HSE06 run on monoclinic CaSi7N10 [No. 7] finished: calculated electronic band gap = 5.10 eV
HSE06 run on olivine-type Na2BeF4 finished: calculated electronic band gap = 9.23 eV
HSE06 run on zincblende HgTe finished: calculated electronic band gap = 0.00 eV [lab value: band gap 0.0 eV (300 K)]
HSE06 run on SeS7 [P1] finished: calculated electronic band gap = 2.59 eV
HSE06 run on rhombohedral BiMgO3 [No. 146] finished: calculated electronic band gap = 1.96 eV
r2SCAN+rVV10 run on K2Ge(OH)6 [R-3] finished: calculated electronic band gap = 5.07 eV
HSE06 run on orthorhombic CsAg2Cl3 [No. 71] finished: calculated electronic band gap = 3.03 eV
HSE06 run on K2ZnO2 [Ibam] finished: calculated electronic band gap = 3.71 eV
HSE06 run on rhombohedral Zn3In2Te6 [No. 146] finished: calculated electronic band gap = 1.57 eV
r²SCAN run on orthorhombic CoPSe [No. 61] finished: calculated electronic band gap = 0.86 eV
HSE06 run on Ba2MgSi2O7 [P-421m] finished: calculated electronic band gap = 6.27 eV [lab value: Ba2MgSi2O7 (phase not stated): band gap 7.44 eV (approximate, host of Eu-doped phosphor, photoluminescence excitation)]
HSE06 with spin-orbit coupling run on tetragonal CaCdTe2 [No. 122] finished: calculated electronic band gap = 2.55 eV
r²SCAN run on cubic MgZn3S4 [No. 215] finished: calculated electronic band gap = 2.94 eV [lab value: Zn0.75Mg0.25S (alloy, P63mc): band gap 3.95 eV (film, 300 K, optical transmission)]
HSE06 run on double perovskite Sr2CuTeO6 finished: calculated electronic band gap = 3.57 eV
HSE06 run on monoclinic Ca3TeO6 [No. 14] finished: calculated electronic band gap = 5.53 eV
HSE06 run on monoclinic Ca3Si2P4 [No. 14] finished: calculated electronic band gap = 1.53 eV
HSE06 run on orthorhombic Ga4GeO7 [No. 31] finished: calculated electronic band gap = 4.13 eV
HSE06 run on triclinic Sb8Se9S3 [No. 2] finished: calculated electronic band gap = 1.48 eV
r2SCAN0 run on Hf3SiO8 [P-43m] finished: calculated electronic band gap = 7.20 eV
HSE06 run on hexagonal Ba3Ta4O12 [No. 187] finished: calculated electronic band gap = 1.28 eV
r2SCAN+rVV10 run on monoclinic Cu6I5Br [No. 8] finished: calculated electronic band gap = 1.48 eV
r2SCAN+D4 run on monoclinic C6H8N10 [No. 14] finished: calculated electronic band gap = 3.03 eV
r2SCAN+rVV10 run on tetragonal Y2Ni2In [No. 127] finished: calculated electronic band gap = 0.00 eV
HSE06 run on orthorhombic SrZrF6 [No. 67] finished: calculated electronic band gap = 8.72 eV
r2SCAN+U+rVV10 run on rhombohedral K6Li2MnMo6O24·12H2O [No. 166] finished: calculated electronic band gap = 2.86 eV
HSE06 run on SnGeO4 [I-4] finished: calculated electronic band gap = 4.64 eV
HSE06 run on ilmenite-type NaNbO3 finished: calculated electronic band gap = 5.66 eV [lab value: NaNbO3 (Pbcm): band gap 3.4 eV (approximate typical value)]
r²SCAN run on cubic FeSi [No. 221] finished: calculated electronic band gap = 0.00 eV [lab value: FeSi (cubic): band gap 0.06 eV (approximate, at or below 100 K; gap disappears on warming)]
GW (G0W0 from HSE06) run on Cd4TeSeS2 [I-4] finished: calculated electronic band gap = 2.10 eV
HSE06 run on marcasite-type OsP2 finished: calculated electronic band gap = 1.44 eV [lab value: optical gap 1.2 eV (at 300 K, by optical reflectance, on a polycrystal)]
r²SCAN run on hilgardite-1A (Ca2B5O9Cl·H2O) [P1] finished: calculated electronic band gap = 5.80 eV
r2SCAN+rVV10 run on rhombohedral Tl2BiSbTe4 [No. 166] finished: calculated electronic band gap = 0.37 eV